Simulation summary

As measured, YVO4 (I41/amd) at ambient pressure has a volume of 13.28 Å³/atom (diffraction). Calculations on YVO4 (Cmmm) (at 7.5 GPa) with DFT-LDA yield a volume per atom of 11.3 Å³ per atom.
Calculations on EuHfO$_{2}$S (#123) with GGA-PBEsol yield a volume per atom of 16.7 Å³ per atom.
With RPBE, we obtain for Ca$_{2}$ScMnBi$_{4}$ (#115) a volume per atom of 30.6 Å³ per atom.
With GGA-PBEsol, we obtain for Si$_{2}$GeN$_{4}$ (#1) (-0.5% uniaxial strain parallel to [010]) a volume per atom of 11.1 Å³ per atom.